| crystal | symmetry | system | theory | remark | result | experiment |
|---|---|---|---|---|---|---|
| orthorhombic hydrogen chloride | Pnma | pressure: 3 GPa | SevenNet-0+D3(BJ) (machine-learned potential) | - | volume 15.1 Å³/atom | HCl (Cmc21) at ambient pressure: volume = 19.77 Å³/atom (diffraction) |
| trigonal Zn$_2$TlRbP$_2$ | P$\bar{3}$m1 | - | PET-OMat-S (machine-learned potential) | - | volume 25.7 Å³/atom | - |
| tetragonal Au$_3$Lu$_2$Y | P4/mmm | - | OFR2 | - | reflectance at 589 nm 51.61 %; refractive index at 589 nm 1.339; refractive index at 193 nm 1.783; extinction coefficient at 193 nm 2.055 | - |
| BaFePtP2 | F222 | - | PBEsol | - | longest distance from Ba to its first shell of neighbours 4.296 Å | - |
| hexagonal gallium monosulfide | - | uniaxial [11$\bar{2}$0] strain of +1.5%, laterally clamped | r2SCAN+D4 | - | computed smallest direct gap 2.095 eV | unstrained GaS (P63/mmc): smallest direct gap = 2.92 eV (modulated reflectance at room temperature) |
| tetragonal Ag$_2$Au$_8$NbTa | P4/mmm | [001] axis strained uniaxially by +1.5% | PET-OMat-S (machine-learned potential) | - | volume 17.9 Å³/atom | - |
| trigonal AlSiO$_3$ | P$\bar{3}$1m | [1$\bar{1}$00] axis strained uniaxially by -2% | HSE06 | - | volume 10.6 Å³/atom | - |
| Y2Mo2O7 | Fd-3m | +0.8% uniaxial strain along [001] | HSE06 | - | magnetic moment 0.36 μB/atom | - |
| orthorhombic GaZn$_2$Pd$_4$Mg | Cmmm | pressure: 8 GPa | r2SCAN | - | longest distance from Zn to its first shell of neighbours 3.004 Å; change in volume -4.700 % | - |
| tetragonal HfCrCN | I$\bar{4}$m2 | - | GAM | - | magnetic moment 0.66 μB/atom | - |
| RhCo3Ni2Pt6 | I4/mmm | - | PBEsol | - | formation energy -0.06 eV/atom | - |
| monoclinic Sn$_3$HfS$_6$Se$_2$ | C2 | in the TiSn$_3$S$_6$Se$_2$ lattice | HSE06 | - | computed band gap 0.88 eV | - |
| trigonal Ir$_7$Ge$_2$Si$_2$ | P3m1 | in the Ni$_7$Ge$_2$Si$_2$ lattice | r2SCAN | - | mean distance to the nearest neighbour 2.313 Å; mean distance from the Ir site to its first shell of neighbours 2.521 Å | - |
| Be2Cl3I | Cm | - | rMGGAC | doubtful | electron effective mass 1.00 m_e | - |
| tetragonal Pb$_3$Hg$_2$S$_4$Se | I$\bar{4}$m2 | - | r2SCAN | - | computed band gap 1.02 eV | - |
| hexagonal CuLaGe | P$\bar{6}$m2 | in the UCuGe lattice | rVV10 | - | computed band gap 0.00 eV | - |